Calculated properties

SbIn₃S₄Te₂ (Cm, #8) (+0.8% [001] uniaxial strain) was studied in hybrid DFT (HSE06), where its lattice parameter a equals 13.15 angstrom, its b-axis lattice constant equals 7.619 angstrom, its lattice parameter c equals 8.341 angstrom, its density equals 4.239 g/cm3, its mean nearest-neighbour (NN) spacing equals 2.535 angstrom and its minimum first-shell coordination distance d_min of Te equals 2.723 angstrom.

Within hybrid DFT (HSE06), Sr2Se3 (P-1) is found to have a lattice parameter a of 4.686 angstrom, a b-axis lattice constant of 5.312 angstrom, a lattice parameter c of 6.371 angstrom, a density of 4.546 g/cm3 and a mean nearest-neighbour (NN) spacing of 2.854 angstrom.

Within DFT (r2SCAN), CdZnSeTe (R3m, #160) is found to have a lattice parameter a of 4.305 angstrom, a lattice parameter c of 21.49 angstrom, a density of 5.553 g/cm3 and a mean nearest-neighbour (NN) spacing of 2.606 angstrom.

corundum-type Mg₄Ta₂O₉ (P3̄c1, #165) (at 3 GPa) was studied in hybrid DFT (HSE06), where its lattice parameter a equals 5.125 angstrom, its lattice parameter c equals 13.93 angstrom, its density equals 6.319 g/cm3, its mean nearest-neighbour (NN) spacing equals 1.955 angstrom, its minimum first-shell coordination distance d_min of O equals 1.894 angstrom and its maximum first-shell bond length around oxygen equals 2.176 angstrom. As measured, Mg4Ta2O9 (P-3c1) at ambient pressure has a = 5.161, c = 14.043 Å.

C₅FeO₅ (C2/c, #15) (at 4 GPa) was studied in HSE06+D3, where its lattice parameter a equals 10.99 angstrom, its b-axis lattice constant equals 6.317 angstrom, its lattice parameter c equals 8.626 angstrom, its density equals 2.296 g/cm3, its mean nearest-neighbour (NN) spacing equals 1.199 angstrom and its minimum first-shell coordination distance d_min of Fe equals 1.764 angstrom. Measurements on C5FeO5 (C2/c) find a = 11.71, b = 6.8, c = 9.28 Å (X-ray diffraction, on the paper's own axes).

Cu₂CdGeTe₄ (I4̄, #82) was studied in DFT (r2SCAN), where its lattice parameter a equals 6.124 angstrom, its lattice parameter c equals 12.27 angstrom, its density equals 5.939 g/cm3, its mean nearest-neighbour (NN) spacing equals 2.608 angstrom, its minimum first-shell coordination distance d_min of Te equals 2.559 angstrom and its maximum first-shell bond length around tellurium equals 2.809 angstrom. Experiment gives Cu2CdGeTe4 (tetragonal, I-42m) a density of 6.05 g/cm³.

Within DFT (r2SCAN), NbMoCr3C2 (Cm) (-2% uniaxial strain along [001]) is found to have a lattice parameter a of 8.580 angstrom, a b-axis lattice constant of 2.939 angstrom, a lattice parameter c of 6.503 angstrom, a density of 8.210 g/cm3, a mean nearest-neighbour (NN) spacing of 2.130 angstrom and a minimum first-shell coordination distance d_min of Cr of 2.038 angstrom.

Zr3NbGa2C2 (P3m1) was studied in DFT (r2SCAN), where its lattice parameter a equals 3.280 angstrom, its lattice parameter c equals 13.99 angstrom, its density equals 6.754 g/cm3 and its mean nearest-neighbour (NN) spacing equals 2.427 angstrom.

Within DFT (r2SCAN), BC₂V₆ (R3̄, #148) (under biaxial strain of -0.5% in the (0001) plane) is found to have a lattice parameter a of 4.993 angstrom, a lattice parameter c of 13.63 angstrom, a density of 5.764 g/cm3, a mean nearest-neighbour (NN) spacing of 2.029 angstrom, a minimum first-shell coordination distance d_min of B of 2.066 angstrom and a maximum first-shell bond length around boron of 2.066 angstrom.

Nb₂Mo₅W₅ (P2/c, #13) (under biaxial strain of +1% in the (001) plane) was studied in DFT (r2SCAN), where its lattice parameter a equals 6.417 angstrom, its b-axis lattice constant equals 6.430 angstrom, its lattice parameter c equals 10.02 angstrom, its density equals 13.45 g/cm3, its mean nearest-neighbour (NN) spacing equals 2.745 angstrom and its minimum first-shell coordination distance d_min of Mo equals 2.716 angstrom.

Cu₂CdIn₂Se₅ (Cm, #8) (under biaxial strain of -1.6% in the (001) plane) was studied in DFT (r2SCAN), where its lattice parameter a equals 21.30 angstrom, its b-axis lattice constant equals 4.095 angstrom, its lattice parameter c equals 5.974 angstrom, its density equals 5.719 g/cm3, its mean nearest-neighbour (NN) spacing equals 2.466 angstrom and its minimum first-shell coordination distance d_min of In equals 2.578 angstrom.

Within r²SCAN+D3(BJ), GaAlNBi (Pmn2₁, #31) (under biaxial strain of +2.4% in the (010) plane) is found to have a lattice parameter a of 3.268 angstrom, a b-axis lattice constant of 9.272 angstrom, a lattice parameter c of 5.376 angstrom, a density of 6.518 g/cm3, a mean nearest-neighbour (NN) spacing of 2.131 angstrom and a minimum first-shell coordination distance d_min of N of 1.875 angstrom.

Co4Ni3Ag (P2/m) was studied in DFT-PBEsol, where its lattice parameter a equals 4.388 angstrom, its b-axis lattice constant equals 2.508 angstrom, its lattice parameter c equals 8.283 angstrom, its density equals 9.624 g/cm3, its mean nearest-neighbour (NN) spacing equals 2.437 angstrom and its angle β between the conventional lattice vectors a and c equals 100.4 °.

Within DFT (r2SCAN), K6Na6BiSb3 (Cm) is found to have a lattice parameter a of 23.47 angstrom, a b-axis lattice constant of 5.574 angstrom, a lattice parameter c of 9.655 angstrom, a density of 2.732 g/cm3, a mean nearest-neighbour (NN) spacing of 3.347 angstrom and an angle β between the conventional lattice vectors a and c of 114.3 °.

Within DFT (r2SCAN), V₂Ti₃Si₄ (P2₁/c, #14) (under biaxial strain of +0.75% in the (001) plane) is found to have a lattice parameter a of 6.619 angstrom, a b-axis lattice constant of 6.644 angstrom, a lattice parameter c of 6.310 angstrom, a density of 4.544 g/cm3, a mean nearest-neighbour (NN) spacing of 2.465 angstrom and a minimum first-shell coordination distance d_min of V of 2.560 angstrom.

1T-SiTe₂ (+3% [112̄0] uniaxial strain) was studied in r²SCAN+D3(BJ), where its lattice parameter a equals 3.751 angstrom, its lattice parameter c equals 6.724 angstrom, its density equals 5.606 g/cm3, its mean nearest-neighbour (NN) spacing equals 2.698 angstrom, its minimum first-shell coordination distance d_min of Si equals 2.698 angstrom and its maximum first-shell bond length around silicon equals 2.724 angstrom. As measured, unstrained SiTe2 (CdI2 type, P-3m1) has a density of 4.39 g/cm³ (pycnometry).

Within DFT (r2SCAN), WV₃O₈ (Cmmm, #65) (under biaxial strain of -2% in the (001) plane) is found to have a lattice parameter a of 6.345 angstrom, a b-axis lattice constant of 6.435 angstrom, a lattice parameter c of 5.941 angstrom, a density of 6.362 g/cm3, a mean nearest-neighbour (NN) spacing of 1.909 angstrom and a minimum first-shell coordination distance d_min of W of 1.916 angstrom.

Ta4ReTe10 (Cm) (-2% biaxial strain in the (001) plane) was studied in r²SCAN+rVV10, where its lattice parameter a equals 19.84 angstrom, its b-axis lattice constant equals 3.581 angstrom, its lattice parameter c equals 11.17 angstrom, its density equals 9.205 g/cm3, its mean nearest-neighbour (NN) spacing equals 2.745 angstrom and its minimum first-shell coordination distance d_min of Re equals 2.698 angstrom.

CdClI (C2/m) was studied in rev-vdW-DF2, where its lattice parameter a equals 13.95 angstrom, its b-axis lattice constant equals 4.129 angstrom, its lattice parameter c equals 6.883 angstrom, its density equals 4.969 g/cm3, its mean nearest-neighbour (NN) spacing equals 2.744 angstrom and its angle β between the conventional lattice vectors a and c equals 112.1 °.

La₂CoPt₃Ge₄ (P4̄m2, #115) (ferromagnetic (001) sheets with alternating magnetization) was studied in DFT-PBEsol, where its lattice parameter a equals 4.283 angstrom, its lattice parameter c equals 10.12 angstrom, its density equals 10.84 g/cm3 and its mean nearest-neighbour (NN) spacing equals 2.646 angstrom.

Within hybrid DFT (HSE06), MgPb₄S₃Se₂ (I4/mmm, #139) is found to have a lattice parameter a of 4.239 angstrom, a lattice parameter c of 29.66 angstrom, a density of 6.900 g/cm3 and a mean nearest-neighbour (NN) spacing of 2.736 angstrom.

C₂₀H₁₆Br₄FeS₈Se₈ (P1̄, #2) was studied in r²SCAN+D3(BJ), where its lattice parameter a equals 6.662 angstrom, its b-axis lattice constant equals 8.124 angstrom, its lattice parameter c equals 33.20 angstrom, its density equals 2.819 g/cm3, its mean nearest-neighbour (NN) spacing equals 1.460 angstrom and its minimum first-shell coordination distance d_min of Fe equals 2.343 angstrom.

Cu3Se2 (R32) (+3.6% biaxial strain in the (0001) plane) was studied in DFT (r2SCAN), where its lattice parameter a equals 6.487 angstrom, its lattice parameter c equals 7.137 angstrom, its density equals 6.676 g/cm3, its mean nearest-neighbour (NN) spacing equals 2.493 angstrom, its minimum first-shell coordination distance d_min of Se equals 2.493 angstrom and its maximum first-shell bond length around selenium equals 2.524 angstrom. When unstrained Cu3Se2 (umangite, tetragonal, P-421m) is measured, the density is 6.604 g/cm³ (298 K, natural mineral).

Within DFT-PBEsol, Fe₁₃Sn₃ (Pm3̄m, #221) is found to have a lattice parameter a of 5.853 angstrom, a density of 8.961 g/cm3 and a mean nearest-neighbour (NN) spacing of 2.467 angstrom.